Computed values

Fe₃GaAl₂ in P4/mmm, (001) biaxial strain, ε = -2.4% by PBEsol+SOC → net magnetization 0.3 μ_B/atom
VCdI₄ in C2/m by rVV10 → net magnetization 0.5 μ_B/atom
AgCr₂BiF₈ in I422 by r2SCAN+rVV10 → net magnetization 0.7 μ_B/atom
Co₂Pt in P3̄m1 by SOGGA11 → net magnetization 1.3 μ_B/atom
Fe2CoGe in P4/mmm, -0.5% biaxial strain in the (100) plane by r2SCAN+rVV10 → net magnetization 1.8 μ_B/atom; vs expt.: unstrained Fe2CoGe (F-43m): saturation moment per atom = 1.35 μB (polycrystal, 5 K, SQUID magnetometry at 5 T)
Mn₂AlPd₉ in P3̄m1 by r2SCAN+rVV10 → net magnetization 0.8 μ_B/atom
B19 TiAu in Pmma, (100) biaxial strain, ε = -3% by r2SCAN → net magnetization 0.5 μ_B/atom
Sc₃CoIn₂ in P4/mmm by BLYP (remark: doubtful: the run may have ended in a false, metastable or unconverged electronic or spin state) → net magnetization 0.1 μ_B/atom
iron platinum in P4/mmm, cell parameters taken from TaPt by WC → net magnetization 1.7 μ_B/atom; vs expt.: unstrained FePt (P4/mmm): net moment = 1.7 μB/atom
ErFe₂Si₂ in I4/mmm by PBEsol → net magnetization 0.7 μ_B/atom
iron monoboride in Cmcm, applied [100]–[001] shear of +2.25% by rVV10+SOC → net magnetization 0.7 μ_B/atom; vs expt.: unstrained FeB (Pnma): saturation moment per atom = 0.549 μB (powder, magnetometry)
VPd₃ in Fmmm by WC → net magnetization 0.1 μ_B/atom
SnVAsO6 in P312 by r2SCAN (remark: not the ground state) → net magnetization 0.2 μ_B/atom
chromium diselenide in Cmcm by LDA → net magnetization 0.0 μ_B/atom
Mn3Pt in Pm-3m by PBEsol+SOC → net magnetization 0.4 μ_B/atom
NiAu in P4/nmm by PBEsol → net magnetization 0.3 μ_B/atom
MoSn₂Se₆ in C2/m by r2SCAN+rVV10 → net magnetization 0.2 μ_B/atom
Mo2Sn2PtS10 in P-3m1 by LAK → net magnetization 0.0 μ_B/atom
EuOF in R-3m by PBEsol+SOC → net magnetization 2.0 μ_B/atom
MoRhNi in P6₃/mmc by r2SCAN → net magnetization 0.4 μ_B/atom
ordered CoNiGe₀.₅Si₀.₅ in P4mm by SOGGA → net magnetization 0.1 μ_B/atom
BaCrF₆ in R3̄m, (0001) biaxial strain, ε = -1% by r2SCAN+rVV10 → net magnetization 0.2 μ_B/atom
TiV₃C₂ in P3m1, cell parameters taken from TiTa₃C₂ by LDA → net magnetization 0.0 μ_B/atom
Ca₂Mn₃As₂O₂ in I4̄m2 by vdW-DF → net magnetization 0.5 μ_B/atom
YTiAu₂Ge₂ in P3m1 by HSE06 (remark: doubtful: the k-mesh, or the interpolation on it, may be too coarse) → net magnetization 0.2 μ_B/atom
vanadium(IV) selenide in R3m, at 2 GPa by PBEsol+SOC → net magnetization 0.3 μ_B/atom
PdMn₇ in Fm3̄m by HSE06 → net magnetization 3.8 μ_B/atom
rhombohedral lanthanum iron oxide in R3̄c by HSE12s → net magnetization 1.0 μ_B/atom; vs expt.: LaFeO3 (orthorhombic perovskite, Pnma): saturation moment per atom = 0.0088 μB (single crystal, in a saturating field, weak ferromagnetic moment of canted antiferromagnet)
iron digermanide in I4/mcm, (110) biaxial strain, ε = +2.4% by OFR2 → net magnetization 0.5 μ_B/atom
Co₂NiMgN in P4/mmm by r2SCAN+SOC → net magnetization 0.6 μ_B/atom
Eu2BiSb2 in Immm by AM05+U → net magnetization 2.8 μ_B/atom
TiTaMg₂ in P4/mmm, cell parameters taken from TiTaIn₂ by HISS → net magnetization 0.5 μ_B/atom